First-principles data

Calculations on tetragonal BaHf<sub>2</sub>O<sub>6</sub>Sr in P4/mmm with GGA-PBEsol yield a shear modulus (Hill average) of 106.1 GPa, a Young's modulus (Hill average) of 264.7 GPa, a Poisson's ratio (Hill average) of 0.247, a longitudinal speed of sound in a polycrystal of 6.275 km/s and a transverse speed of sound in a polycrystal of 3.638 km/s.
Calculations on MnFe2Co3 in P4/mmm with PET-OMat-S (machine-learned potential) (remark: without LO-TO splitting) yield a highest zone-center phonon frequency of 280 cm⁻¹.
With GGA-PBE, we obtain for cubic ferrous chromite in Fd-3m (+2% biaxial strain in the (001) plane) a calculated band gap of 0.00 eV. In experiments on unstrained FeCr2O4 (Fddd), the band gap is 2.5 eV (single crystal, 10 K, optical conductivity onset from reflectivity).
Calculations on cubic Al<sub>2</sub>CoRu in Fm-3m with GGA-PBEsol yield a mean Fermi velocity of 4.582 10⁵ m/s.
Calculations on hexagonal GST225 (+5.4% shear strain between [11-20] and [0001]) with PBE0@PBE (remark: doubtful: the k-points may have missed a band edge, or a crossing of bands) yield a calculated band gap of 1.00 eV. As measured, unstrained Ge2Sb2Te5 (hexagonal, P-3m1) has an optical gap of 0.5 eV.
With LDA+U, we obtain for CuSnO2 in P4mm a density of states within about 0.2 eV of the Fermi level of 0.420 states/eV per atom and a mean Fermi velocity of 3.331 10⁵ m/s.
Calculations on Fe4Pd2AlBi in R3m with GGA-PBEsol yield a volume of 14.2 Å³ per atom.
Calculations on monoclinic Hg<sub>3</sub>MgS<sub>4</sub> in Pm with PET-OMat-S (machine-learned potential) yield a bulk modulus of 51 GPa.
With r²SCAN+D3(BJ), we obtain for zinc-blende cadmium(II) telluride (-1.5% biaxial strain in the (001) plane) an energy relative to the unstrained cell of 2.027 meV/atom and a mean in-plane stress, positive in tension of -0.627 GPa.
Calculations on monoclinic GeO<sub>7</sub>SiY<sub>2</sub> in Cm (+0.75% biaxial strain in the (010) plane) with GGA-PBE yield a mean electron effective mass of 0.48 electron masses.
With r²SCAN, we obtain for AlB2-type NbB2 in P6/mmm a volume of 9.2 Å³ per atom.
Calculations on CLYC (caesium lithium yttrium chloride) (-0.8% uniaxial strain along [001]) with GGA-PBE yield a lowest optical phonon at the zone centre (negative if imaginary) of 42.13 cm⁻¹, a mean electronic relative permittivity of 2.881, a long-wavelength refractive index (mean over directions) of 1.697 and a birefringence (extraordinary less ordinary index) of 0.000. Experimentally, unstrained Cs2LiYCl6 (Fm-3m) has a refractive index of 1.81 (at 305 nm).
Calculations on rhombohedral barium hypomanganate in R-3m with HSE06 yield a calculated band gap of 3.23 eV.
With LDA, we obtain for tetragonal TaW in I4<sub>1</sub>/amd (remark: doubtful: it includes the strain energy of another functional's geometry) a formation energy of -0.05 eV per atom.
Calculations on BiPFe2O6 in R3m (spins ferromagnetic) with LDA yield a density of states within about 0.2 eV of the Fermi level of 0.373 states/eV per atom, a spin polarisation near the Fermi level of -98.44 % and a largest spin moment on one atom of 3.341 μB.
With GGA-PBEsol, we obtain for monoclinic zirconium titanate in C2/m (+0.75% biaxial strain in the (010) plane) a longest distance from O to its first shell of neighbours of 2.214 Å and a strain normal to the (010) plane of -0.579 %.